{"formula": "Ba₄PbSeI₂", "sg": "#10", "xc": "TASK", "median energy of the optical transitions [eV]": 4.200}
{"formula": "NbRh₂Zn", "sg": "#139", "xc": "r2SCAN", "reflectance at 589 nm [%]": 54.41, "refractive index at 589 nm": 4.702, "extinction coefficient at 589 nm": 2.957, "refractive index at 193 nm": 1.142, "extinction coefficient at 193 nm": 2.453}
{"formula": "ZnVAlO4", "sg": "Imma", "case": "spins alternating (110) planes", "xc": "r2SCAN", "density [g/cm³]": 4.911, "mean distance to the nearest neighbour [Å]": 1.934}
{"formula": "CdGa₄As₄Se", "sg": "#160", "case": "uniaxial strain ∥ [112̄0]: +1%", "xc": "HSE06", "volume [Å³/atom]": 24.0}
{"formula": "SnGePb₈", "sg": "#44", "xc": "r2SCAN", "volume [Å³/atom]": 39.3}
{"formula": "ScSiSe3", "sg": "R-3", "case": "+4.5% biaxial strain in the (0001) plane", "xc": "PET-MAD-S 1.6+D3(BJ) (machine-learned potential)", "volume [Å³/atom]": 25.7}
{"formula": "Mg₂SiGeO₆", "sg": "#12", "xc": "RPA@r2SCAN", "formation energy [eV/atom]": -2.58}
{"formula": "SrAuO₂", "sg": "#65", "xc": "LDA", "density of states within about 0.2 eV of the Fermi level [states/eV per atom]": 0.067}
{"formula": "Cd3Zn2STe4", "sg": "Cm", "xc": "r2SCAN", "volume [Å³/atom]": 30.3}
{"formula": "In₂Ag₂Sn₃", "sg": "#139", "xc": "revTPSS", "density of states within about 0.2 eV of the Fermi level [states/eV per atom]": 0.416}
{"formula": "NaLuTe2", "sg": "R-3m", "xc": "HSE06", "computed smallest direct gap [eV]": 3.251, "hole mass (harmonic mean over directions) [m_e]": 0.309}
{"formula": "Cd3Y4Fe2", "sg": "P2/m", "case": "spins alternating (010) planes", "xc": "SCAN+rVV10", "remark": "doubtful: it includes the strain energy of another functional's geometry", "energy relative to the ferromagnetic start [meV per Fe atom]": 145.5}
{"formula": "Sc4SiTe3", "sg": "Pm-3m", "xc": "MACE-MPA-0 (machine-learned potential)", "bulk modulus [GPa]": 62}
{"formula": "LaCuSb₂O₇Cl", "sg": "#123", "xc": "PBEsol+SOC", "magnetic moment [μB/atom]": 0.09}
{"formula": "Ti2MnRh2AuGa2", "sg": "P-4m2", "xc": "mBEEF", "formation energy [eV/atom]": -0.68}
{"formula": "Sc₂SbTe", "sg": "#59", "case": "keeping the Sc₂SbSe lattice", "xc": "r2SCAN", "density of states within about 0.2 eV of the Fermi level [states/eV per atom]": 0.420, "shear modulus (Hill average) [GPa]": 51.91, "Young's modulus (Hill average) [GPa]": 133.2, "Poisson's ratio (Hill average)": 0.282, "longitudinal speed of sound in a polycrystal [km/s]": 5.332, "transverse speed of sound in a polycrystal [km/s]": 2.936}
{"formula": "Rb₆OSe₂", "sg": "#164", "xc": "HSE06", "remark": "doubtful", "hole mass (harmonic mean over directions) [m_e]": 1.299}
{"formula": "ZnBe2S3", "sg": "Cc", "xc": "PBEsol", "hole mass (harmonic mean over directions) [m_e]": 0.459, "median energy of the optical transitions [eV]": 6.771}
{"formula": "Mg₂La₃Sn", "sg": "#65", "xc": "r2SCAN", "volume [Å³/atom]": 31.1}
{"formula": "Sc₃In₂N₅", "sg": "#71", "case": "+3% biaxial strain parallel to (100), zero out-of-plane strain", "xc": "r2SCAN", "mean distance to the nearest neighbour [Å]": 2.289, "shortest distance from Sc to its first shell of neighbours [Å]": 2.243, "longest distance from Sc to its first shell of neighbours [Å]": 2.361}
{"formula": "WS₂", "sg": "#187", "xc": "GFN1-xTB (tight binding)", "remark": "doubtful: it relaxed to a cell whose proportions differ from the given one's by over 8%", "volume [Å³/atom]": 18.3, "experiment": "WS2 (R3m): volume 17.74 Å³/atom (diffraction)"}
{"formula": "W₂GeSn₃", "sg": "#8", "case": "[010]–[001] shear strain: +6.75%", "xc": "PBEsol", "computed band gap [eV]": 0.00}
{"formula": "Ga₅Al₃P₈", "sg": "#38", "case": "uniaxial strain ∥ [001]: -1%", "xc": "r2SCAN", "computed band gap [eV]": 1.80}
{"formula": "GaB₂N₂As", "sg": "#42", "case": "keeping the AlB₂N₂As lattice", "xc": "HSE06", "computed smallest direct gap [eV]": 1.495, "hole mass (harmonic mean over directions) [m_e]": 0.890}
{"formula": "TlInB₂O₆", "sg": "#148", "case": "-1% equibiaxial strain in (112̄0)", "xc": "r2SCAN", "lattice constant c [Å]": 15.65, "density [g/cm³]": 6.647, "mean distance to the nearest neighbour [Å]": 1.540, "shortest distance from In to its first shell of neighbours [Å]": 2.146, "longest distance from In to its first shell of neighbours [Å]": 2.171, "strain normal to the (11-20) plane [%]": 0.883}
{"formula": "PuAsTe", "sg": "#129", "xc": "r2SCAN", "density of states within about 0.2 eV of the Fermi level [states/eV per atom]": 0.851, "spin polarisation near the Fermi level [%]": 74.44, "largest spin moment on one atom [μB]": 4.899}
{"formula": "ScRhGaAl4", "sg": "P4/mmm", "xc": "HSE06", "elastic constant C33 [GPa]": 205.7, "elastic constant C44 [GPa]": 68.84, "Poisson's ratio (Hill average)": 0.243, "longitudinal speed of sound in a polycrystal [km/s]": 6.545, "transverse speed of sound in a polycrystal [km/s]": 3.812, "elastic Debye temperature [K]": 492.0}
{"formula": "YLuAl₂O₆", "sg": "#164", "xc": "r2SCAN", "hole mass (harmonic mean over directions) [m_e]": 1.274}
{"formula": "A15 V₃Pd", "xc": "SCAN", "remark": "doubtful: it includes the strain energy of another functional's geometry", "formation energy [eV/atom]": -0.22}
{"formula": "RhNiPt2Al4", "sg": "Imm2", "case": "-2.4% uniaxial strain along [010]", "xc": "r2SCAN", "lattice constant b [Å]": 5.820, "density [g/cm³]": 10.15, "mean distance to the nearest neighbour [Å]": 2.573, "mean transverse strain [%]": 1.232}
{"formula": "EuSe₂", "sg": "#139", "xc": "r2SCAN", "spin polarisation near the Fermi level [%]": 88.62, "largest spin moment on one atom [μB]": 6.277, "energy relative to the P4/nmm structure [meV/atom]": 10.13}
{"formula": "Hg₄SSe₂Te", "sg": "#115", "xc": "LDA", "remark": "doubtful: it includes the strain energy of another functional's geometry", "formation energy [eV/atom]": -0.20}